PET-OMAD-S (machine-learned potential) run on Ba₃CaSe₄ (Cmmm) finished: bulk modulus B_0 = 41 GPa
r2SCAN+D3(BJ) run on AlTe (R-3m) finished: lattice parameter a = 4.091 angstrom, unit-cell edge length c = 25.93 angstrom, volumetric mass density = 4.097 g/cc, average nearest-neighbour interatomic distance = 2.608 angstrom
PET-OMAD-S (machine-learned potential) run on CuIn3Sb2Te2 (P-4m2), -1% uniaxial strain along [100] finished: lowest optical-branch frequency at the BZ center (negative for an imaginary mode) = 37.03 cm⁻¹
HSE06 hybrid DFT run on ScV₂Al₄ (I4/mmm) finished: cell volume per atom = 15.8 Å^3/atom
PET-OMAD-S (machine-learned potential) run on La6In2NO (Fm-3m) (remark: without LO-TO splitting) finished: maximum zone-center phonon frequency (no LO-TO splitting) = 318 cm⁻¹
r2SCAN meta-GGA run on rock-salt MgO, +0.5% uniaxial strain along [111] finished: cell volume per atom = 9.3 Å^3/atom; vs observed: unstrained MgO (Fm-3m): volume = 9.35 Å³/atom (300 K, diffraction)
DFT (PBEsol) run on In₂B₆N₅P₃ (P3m1) (remark: without LO-TO splitting) finished: maximum zone-center phonon frequency (no LO-TO splitting) = 1066 cm⁻¹
r2SCAN meta-GGA run on Sr₂ZnCdC₄N₈ (Amm2) finished: enthalpy of formation = -0.54 eV per atom
HSE06 hybrid DFT run on Au₂Cu₃In (P-6m2) finished: electronic density of states near the Fermi level (within about 0.2 eV) = 0.239 states/eV per atom
r2SCAN meta-GGA run on Mn2NiAl3 (P4/mmm) (remark: doubtful) finished: lowest optical-branch frequency at the BZ center (negative for an imaginary mode) = 141.5 cm⁻¹
r2SCAN meta-GGA run on SrO₂ (P4₂/mnm) finished: enthalpy of formation = -2.02 eV per atom; vs observed: SrO2 (I4/mmm): formation enthalpy = -641.42 kJ/mol, or -2.216 eV/atom (298 K)
PET-MAD-S 1.6 (machine-learned potential) run on CdInGaSnAs4 (I-4) finished: shear sound speed (polycrystalline) = 2.195 km/s, θ_D from the mean sound velocity = 243.4 K
DFT (PBEsol) run on KScSeTe (R3m) finished: second-order elastic constant C13 = 22.56 GPa, second-order elastic constant C33 = 65.85 GPa, second-order elastic constant C44 = 24.48 GPa, ν_VRH = 0.245, speed of sound (longitudinal, polycrystalline) = 4.027 km/s, shear sound speed (polycrystalline) = 2.340 km/s
r2SCAN meta-GGA run on TaNi (P4/mmm), on the lattice of TaPt finished: calculated band gap = 0.00 eV
DFT (PBEsol) run on Ag₃InAl₆ (P-3m1) (remark: without LO-TO splitting) finished: maximum zone-center phonon frequency (no LO-TO splitting) = 349 cm⁻¹
DFT (PBEsol) run on LaPtPdAu (Pmmm) finished: cell volume per atom = 18.8 Å^3/atom
optB86b-vdW run on SnSi₂O₆ (Ima2) (remark: doubtful: it includes the strain energy of another functional's geometry) finished: excess enthalpy over a mechanical mixture of Ibam SiO₂ and Ibam SnO₂ = 45.32 meV per atom
WC run on LaGe (Pnma) (remark: doubtful: it includes the strain energy of another functional's geometry) finished: enthalpy of formation = -0.87 eV per atom
HSE06 hybrid DFT run on Pb6CdTe7 (I4/mmm) finished: enthalpy of formation = -0.45 eV per atom
r2SCAN meta-GGA run on Ag₂HgGeTe₄ (I-4), -0.75% biaxial strain in the (001) plane finished: lowest optical-branch frequency at the BZ center (negative for an imaginary mode) = 20.27 cm⁻¹
DFT-LDA run on Co₂Si (Fm-3m) (remark: without LO-TO splitting) finished: maximum zone-center phonon frequency (no LO-TO splitting) = 446 cm⁻¹
r2SCAN meta-GGA run on MgAg₂GeSe₄ (I-4), +1.6% uniaxial strain along [100], other dimensions held finished: energy relative to the unstrained structure = 1.318 meV per atom, uniaxial normal stress (compression negative) = 1.014 GPa
r2SCAN meta-GGA run on Cs₂K₂Cd₄AsP₃ (Cm), at 2 GPa finished: cell volume per atom = 28.9 Å^3/atom
DFT (PBEsol) run on ScWN₃ (Pmc2₁) finished: lowest optical-branch frequency at the BZ center (negative for an imaginary mode) = 87.81 cm⁻¹, mean high-frequency relative permittivity = 10.54, mean long-wavelength refractive index = 3.247
HSE06 hybrid DFT run on ScIn₂Te₂S₂ (Cm) finished: cell volume per atom = 27.4 Å^3/atom
DFT (PBEsol) run on MgSn2S3 (P-3m1) finished: lowest optical-branch frequency at the BZ center (negative for an imaginary mode) = 63.73 cm⁻¹
PET-MAD-S 1.6 (machine-learned potential) run on Y4ScInN6 (Pm) finished: shear sound speed (polycrystalline) = 4.140 km/s, θ_D from the mean sound velocity = 568.4 K
PET-OMat-S (machine-learned potential) run on Sc2Te (I4/mmm), +1.5% biaxial strain in the (001) plane finished: cell volume per atom = 23.3 Å^3/atom
PBEsol+DMFT run on Zn₂RuGa₃ (R-3m) finished: calculated band gap = 0.00 eV
PET-OMAD-S (machine-learned potential) run on Ir₂CuAl₄ (R-3m), +1.5% shear strain between [1-100] and [11-20] finished: lowest optical-branch frequency at the BZ center (negative for an imaginary mode) = 64.27 cm⁻¹
PET-OMAD-S (machine-learned potential) run on AlGeS2 (R-3m) finished: bulk modulus B_0 = 71 GPa
r2SCAN meta-GGA run on Ca₂FeCo₃Si₂P₂ (C2) finished: enthalpy of formation = -0.69 eV per atom